DFT results

Within PET-MAD-S 1.6 (machine-learned potential), monoclinic Hf2Ti3Mo3N8 (space group No. 6) (+0.5% uniaxial deformation along [001]) is found to have an average volume per atom of 10.4 Å³ per atom. Within rVV10, monoclinic GaB2N2Sb (space group No. 8) (P = 2 GPa) is found to have a calculated band-gap energy of 0.00 eV. rhombohedral PdIr (space group No. 166) (-1.2% biaxial strain parallel to (0001)) was studied in PET-OMat-S (machine-learned potential), where its energy relative to the unstrained structure equals 6.514 meV per atom and its average of the two in-plane principal stresses (tension taken as positive) equals -6.013 GPa. Within DFT-HSE06, rhombohedral HfSi6C7 (space group No. 160) is found to have a calculated smallest valence-to-conduction band gap at the same k-point of 2.041 eV. Within DFT-PBE, half-Heusler TmNiSb is found to have a net magnetization of 0.55 μB per atom. Within DFT-r2SCAN, orthorhombic CuAl5 (space group No. 59) (P = 4.5 GPa) is found to have an average volume per atom of 14.5 Å³ per atom. rhombohedral Ta5Ti2C6Si (space group No. 160) was studied in optB88-vdW, where its density of states within about 0.4 eV of the Fermi energy equals 0.415 states/eV per atom. Within HSE03, BaPbTi2O6 (space group Amm2) (-0.75% biaxial strain in the (001) plane) is found to have a calculated smallest valence-to-conduction band gap at the same k-point of 3.470 eV. rhombohedral ordered In0.5Ga0.5Se0.5Te0.5 (space group No. 160) (+1.5% biaxial strain parallel to (0001)) was studied in PBE+D4, where its average volume per atom equals 30.0 Å³ per atom. Within DFT-PBEsol, orthorhombic ordered PbHf0.5Ti0.5O3 (space group No. 25) (+1% biaxial strain parallel to (001)) (remark: doubtful) is found to have a longest center-to-vertex distance in the O coordination polyhedron of 2.185 Å. tetragonal MnFeCoNi (space group No. 99) was studied in PET-OMat-S (machine-learned potential) (remark: without LO-TO splitting), where its top zone-centre optical mode equals 276 cm-1. Within DFT-PBE, trigonal TiMoAl2 (space group No. 156) is found to have a crystallographic density Dx of 5.055 g/cm³, a ⟨dNN⟩ of 2.776 Å, a lattice parameter a of 2.878 Å, a c lattice constant of 27.16 Å and an average Mo-site bond length (12 nearest neighbors) of 2.834 Å. 3R-TaS2 (space group R3m) (at 1 GPa) was studied in rev-vdW-DF2, where its calculated band-gap energy equals 0.00 eV. Within DFT-PBE, K2TaNbO6 (space group R3m) (-4.5% biaxial strain in the (11-20) plane, other dimensions held) is found to have a calculated band-gap energy of 2.06 eV. In the lab, unstrained KTa0.5Nb0.5O3 (alloy) shows a band gap of 3.6 eV. Within DFT-PBEsol, LiNiAl2 (space group Fm-3m) is found to have a density of states within about 0.2 eV of the Fermi energy of 0.247 states/eV per atom and a mean Fermi velocity ⟨vF⟩ of 9.309 10⁵ m/s. Within LAK, Ruddlesden–Popper Sr3Ti2O7 (-0.8% uniaxial deformation along [110]) is found to have a calculated smallest valence-to-conduction band gap at the same k-point of 2.789 eV. Within WC, tetragonal Ba2PbHfO6 (space group No. 123) (remark: doubtful: it includes the strain energy of another functional's geometry) is found to have an E_form of -2.58 eV/atom. WMo2 (space group Fmmm) was studied in DFT-PBEsol, where its longest center-to-vertex distance in the Mo coordination polyhedron equals 2.720 Å. Within MACE-MPA-0 (machine-learned potential), orthorhombic ScGaO3 (space group No. 62) is found to have an average volume per atom of 10.4 Å³ per atom. hexagonal LiIO3 (+2% biaxial strain parallel to (0001)) was studied in DFT-PBE, where its average volume per atom equals 14.5 Å³ per atom. Experimentally, unstrained LiIO3 (P63) has a volume of 13.44 Å³/atom (diffraction). Within DFT-PBEsol, a sheet of PbO (uniaxial strain of +1% parallel to the shortest primitive vector) is found to have an energy relative to the unstrained structure of 0.428 meV per atom and a 2D uniaxial stress σ (positive in tension) of 0.450 N/m. cubic KCaZrTaO6 (space group No. 216) (P = 2 GPa) was studied in HSE06@PBE, where its calculated smallest valence-to-conduction band gap at the same k-point equals 4.634 eV. Within DFT-PBEsol, CsCl-type TiAu (remark: without LO-TO splitting) is found to have a top zone-centre optical mode of 139 cm-1. Within DFT-r2SCAN, Ni (space group Fm-3m) is found to have a net magnetization of 0.70 μB per atom. In the lab, it shows a saturation moment per atom of 0.6 μB (fcc). monoclinic ordered Sn0.25Ge0.5Si0.25O2 (space group No. 10) (+0.5% biaxial strain parallel to (001)) was studied in MACE-MPA-0 (machine-learned potential), where its average volume per atom equals 10.0 Å³ per atom. Ag11CuSn4 (space group Pmm2) (+2.4% biaxial strain in the (001) plane) was studied in DFT-PBE, where its longest center-to-vertex distance in the Sn coordination polyhedron equals 3.104 Å and its strain perpendicular to the (001) plane equals -2.677 %. hexagonal LaZn3C2 (space group No. 191) was studied in PET-OMat-S (machine-learned potential), where its elastic tensor component C44 equals 34.46 GPa. Within DFT-PBE, monoclinic ordered Ga0.75Al0.25P0.25Sb0.75 (space group No. 8) is found to have an average volume per atom of 27.6 Å³ per atom. Within DFT-PBE, monoclinic Mn6PtNi5 (space group No. 10) is found to have a lattice parameter a of 6.802 Å, a b-axis lattice constant of 2.898 Å, a c lattice constant of 8.467 Å, a crystallographic density Dx of 8.745 g/cm³, a ⟨dNN⟩ of 2.530 Å and a lattice parameter β (conventional cell) of 111.4 degrees. Within DFT-r2SCAN, Ni2ZnTi (space group Fm-3m) is found to have an average volume per atom of 12.3 Å³ per atom. Within DFT-PBEsol, cubic perovskite CsCdF3 (+1% uniaxial deformation along [110]) is found to have a lowest Γ-point phonon frequency excluding acoustic modes (imaginary reported as negative) of 73.91 cm-1. Within GW (G0W0 from PBE), rhombohedral ordered AlP0.25As0.75 (space group No. 160) is found to have a calculated smallest valence-to-conduction band gap at the same k-point of 2.805 eV.